Calculated properties

## Ge₄SnTe₅ (space group No. 71)
r2SCAN0+SOC results
theoretical electronic band gap: 0.6 eV

## CaO2 (space group Cmcm), -1.5% biaxial strain in the (001) plane
HSE results
theoretical electronic band gap: 4.5 eV

## Ta₂CaO₆ (space group No. 12)
HSE results
theoretical electronic band gap: 5.8 eV
expt.: Ta2CaO6 (phase not stated): band gap = 4.0 eV

## MoN (space group No. 139), using the CrN cell parameters
HSE03 results
theoretical electronic band gap: 0.0 eV
expt.: unstrained MoN (hexagonal, ordered, P63mc): band gap = 0 eV (a metal, no gap)

## Sb₂S₂Se (space group No. 166), P = 3 GPa
M11-L results
theoretical electronic band gap: 0.5 eV
expt.: Sb2S2Se (alloy, Pnma): band gap = 1.42 eV (film, optical transmission)

## Al4La (space group I4/mmm)
r²SCAN results
theoretical electronic band gap: 0.0 eV

## NbV₂CN₂ (space group No. 44)
HSE results
theoretical electronic band gap: 0.0 eV

## Mg₂SSe (space group No. 115), under uniaxial strain of -2.4% in the [001] direction
LDA results
theoretical electronic band gap: 2.8 eV

## RuPtP (space group F-43m)
HSEsol results
theoretical electronic band gap: 0.0 eV

## InAlN2 (space group P3m1), +1.5% uniaxial strain along [0001]
rev-vdW-DF2 results
theoretical electronic band gap: 0.6 eV
expt.: Al0.5In0.5N (alloy, wurtzite, P63mc): optical gap = 2.56 eV (film, sputtered on sapphire, degenerate n-type 10^20-10^21 cm-3, Burstein-Moss shifted)

## HfZr3W4N4 (space group I4mm)
OFR2 results
theoretical electronic band gap: 0.0 eV

## AgPt₂Sc (space group No. 123)
HSE results
theoretical electronic band gap: 0.0 eV

## MoTiCAs (space group No. 186)
r²SCAN results
theoretical electronic band gap: 0.0 eV

## Co₂CuAgO₄ (space group No. 187)
AM05+SOC results
theoretical electronic band gap: 0.3 eV

## B₂AsN (space group No. 115), (001) plane strained biaxially by +1%
LDA results
theoretical electronic band gap: 0.0 eV

## AlAgSiS₄ (space group No. 82), (001) plane strained biaxially by +1%
M06-HF results
theoretical electronic band gap: 9.0 eV